Relaxed structures from a DFT study of α-Ga2O3 (R-3c) with Si on 3.12% of the Ga sites (1.3×10²¹ cm⁻³); periodic array of neutral dopants, at the undoped r2SCAN lattice

They can include metastable forms, forms that only their symmetry keeps from distorting, and reference structures, such as a clean host or a free molecule. Many lattices were held, and may come from another functional.

A doped cell (31 Ga, 48 O and 1 Si atoms), relaxed in r2SCAN on the undoped crystal's lattice:
80
Lattice="4.9855 8.6352 0 4.9855 -8.6352 0 -4.9855 -2.8784 -8.9624" pbc="T T T"
Ga -0.003 -8.632 -8.669
Ga -2.485 -4.315 -8.67
Ga 2.494 -4.325 -8.669
Ga 0.002 0 -8.586
O 3.489 -5.774 -7.872
O -1.728 -2.73 -7.871
O 3.23 -0.134 -7.87
O 0.981 -10.063 -7.838
O 0.758 -7.067 -7.839
O -1.511 -5.757 -7.839
O 0.758 -4.447 -7.839
O 3.24 -2.757 -7.837
O 0.978 -1.454 -7.839
O -1.746 -0.12 -7.84
O 0.773 1.572 -7.839
O 0.77 4.182 -7.839
Ga 2.495 -7.178 -7.006
Ga -0.015 -2.888 -7.006
Ga 4.987 -2.88 -7.033
Ga 2.512 1.428 -7.006
Ga 0.003 -5.756 -6.427
Ga 2.474 -1.457 -6.418
Ga -2.496 -1.415 -6.418
Ga 0.026 2.868 -6.419
O 1.717 -8.48 -5.562
O 1.739 -5.879 -5.597
O -0.761 -4.193 -5.597
O 4.258 -4.196 -5.607
O 1.502 -2.911 -5.561
O -0.76 -1.571 -5.604
O 4.213 -1.589 -5.607
O 1.743 0.125 -5.602
O -0.978 1.444 -5.604
O 4.014 1.435 -5.598
O 1.772 2.752 -5.561
O 1.507 5.781 -5.606
Ga 2.536 -4.335 -4.804
Ga 0 -0.001 -4.775
Ga 4.952 -0.026 -4.804
Ga 2.489 4.358 -4.801
Ga 2.454 -7.179 -4.161
Ga 0.008 -2.923 -4.16
Ga 4.988 -2.879 -4.181
Ga 2.529 1.464 -4.16
O 3.462 -8.617 -3.359
O 3.246 -5.615 -3.365
O 6 -4.333 -3.371
O 3.221 -3.03 -3.373
O 0.747 -1.331 -3.358
O 5.74 -1.274 -3.373
O 3.489 -0.003 -3.365
O 0.78 1.31 -3.358
O 3.242 5.616 -3.365
O 0.852 -4.456 -3.258
O 5.689 1.491 -3.259
O 3.434 2.964 -3.26
Ga 4.99 -5.763 -2.54
Ga 2.488 -1.441 -2.54
Ga 7.483 -1.435 -2.54
Si 4.987 2.878 -2.415
Ga 2.492 -4.325 -1.952
Ga 4.983 0.005 -1.952
Ga 2.5 4.319 -1.951
Ga 0.002 0 -1.944
O 4.263 1.643 -1.179
O 6.418 2.868 -1.177
O 4.279 4.122 -1.177
O 4.221 -7.064 -1.126
O 4.228 -4.45 -1.129
O 1.738 -2.759 -1.129
O 6.726 -2.751 -1.129
O 4.007 -1.437 -1.13
O 1.746 -0.124 -1.127
O 6.715 -0.125 -1.128
O 1.522 2.882 -1.129
O 4.008 7.185 -1.127
Ga 4.986 -2.88 -0.296
Ga 2.494 1.449 -0.302
Ga 7.471 1.432 -0.301
Ga 4.997 5.752 -0.302
